Calculated properties

Ag2 Au1 In1 [I-4m2], (100)-oriented surface, film thickness 4.2 Å by WC → computed band gap 0.00 eV
As1 La2 Pt3 [Fmmm] by r²SCAN+D3(BJ)-ATM → density of states within about 0.4 eV of the Fermi level 0.433 states/eV per atom
Ca3 Ga4 P8 Sr3 [C2] by SCAN+rVV10 → hole mass (harmonic mean over directions) 0.342 m_e
Co5 Pt2 Rh1 [I4/mmm], neutral antisite Pt on the Co sublattice (PtCo) (next to 8 Co and 4 Pt), cell size N_atoms = 32 by GGA-PBEsol → density of states within about 0.4 eV of the Fermi level 1.251 states/eV per atom, spin polarisation near the Fermi level -37.00 %, net spin moment of the cell 38.01 μB, largest spin moment on one atom 1.859 μB
N4 Nb2 Ta1 V1 [P3m1], (11-20)-oriented surface, film thickness 4.3 Å by HSE (remark: doubtful: it includes the strain energy of another functional's geometry) → surface energy 3.36 J/m²
γ-Ti3O5, S-on-O substitution (SO) (site 1 of 3), 1 out of 20 by GGA-PBEsol → density of states within about 0.4 eV of the Fermi level 0.696 states/eV per atom
Ba8 Cu1 Pd3 [R-3m], neutral missing Ba atom (VBa) (next to 3 Pd), 24-atom cell, μi = μi(pure element) by PET-MAD-S 1.6 (machine-learned potential) → formation energy 2.17 eV
Au1 Cu5, film, in (10-10) orientation,, thickness ≈ 12 Å, indexed as {11-20} in the underlying hexagonal cell, Ag substituted for the outermost Cu by HSE → computed band gap 0.00 eV
Co1 Pd3 [R-3m], (11-20)-oriented surface, film thickness 5.4 Å by GAM → magnetic moment 0.76 μB per atom
Ti2Co4Al3 [P-3m1], neutral Co vacancy (14-fold site), 36-atom cell by r²SCAN+rVV10 → density of states within about 0.4 eV of the Fermi level 0.445 states/eV per atom, spin polarisation near the Fermi level 25.61 %, net spin moment of the cell 14.07 μB, largest spin moment on one atom 1.346 μB
HfGa2-type TiAl2, Mn-on-Al substitution (MnAl) (next to 8 Al and 4 Ti), 1 out of 16 by HSE → density of states within about 0.4 eV of the Fermi level 0.341 states/eV per atom, spin polarisation near the Fermi level -4.17 %, net spin moment of the cell 3.083 μB, largest spin moment on one atom 3.816 μB
Cu2 Mg1 S2 Se2 Si1 [C2], N-on-S substitution (NS), 1 out of 8 by DD-RSH-CAM → computed gap between filled and empty levels 1.997 eV, net spin moment of the cell 1 μB, largest spin moment on one atom 0.821 μB
Ca1 Cd2 Cs2 S4 [C2/m] by MS1 → electron effective mass 0.33 electron masses
M-type LuTaO4 [C2/c], Pd substituting for Lu, 1 in 4 by PBE0 → computed widest gap near the Fermi level 3.014 eV, computed gap between filled and empty levels 3.014 eV, net spin moment of the cell 1 μB, largest spin moment on one atom 0.629 μB
As3 Ga4 P1 [Pm], Te-on-As substitution (TeAs) (site 5 of 6), 1 out of 12 by GGA-PBEsol → computed widest gap near the Fermi level 0.528 eV, computed gap between filled and empty levels 0.000 eV; vs expt.: As3 Ga4 P1 (alloy, F-43m): band gap 1.72 eV (film, photoluminescence)
As3 In4 P1 [Pm], Si-on-P substitution (SiP), 1 out of 4 by HSE (remark: doubtful: it includes the strain energy of another functional's geometry) → substitution energy 1.95 eV
beta-InSe, two-dimensional structure, 1-layer by HSE06@PBE → computed smallest direct gap 2.365 eV; vs expt.: InSe (P63/mmc): band gap 1.34 eV (as the energy of the lowest free exciton, at 17 K, by optical absorption, on a single crystal)
Pb6 S1 Se2 Te3 [P3m1] by r²SCAN → lattice constant a 4.474 Å, lattice constant c 21.88 Å
Al5 In3 [Amm2] by vdW-DF3-opt1 → density of states within about 0.4 eV of the Fermi level 0.433 states/eV per atom
LaRh6Ge4 [P-6m2] by HSE → density of states within about 0.4 eV of the Fermi level 0.278 states/eV per atom
antiperovskite Sc3InN [Pm-3m], Lu-on-In substitution (LuIn), 25% Lu-doped by r²SCAN (remark: doubtful: the average over energy may be far from the value at the Fermi level itself, and can even change the other way) → density of states within about 0.4 eV of the Fermi level 0.621 states/eV per atom
Mn2FeAl3 [P4/mmm] by GGA-PBEsol → density of states within about 0.4 eV of the Fermi level 0.872 states/eV per atom, spin polarisation near the Fermi level -37.87 %, largest spin moment on one atom 2.046 μB
O1 Sc3 [P63/mcm], neutral C in an interstitial position (C(i)), cell size N_atoms = 24 by OFR2 → density of states within about 0.4 eV of the Fermi level 1.012 states/eV per atom
Au2 Sb1 Sr2 [Immm], (100)-oriented surface, film thickness 11.4 Å by r²SCAN+SOC → surface energy 0.67 J/m²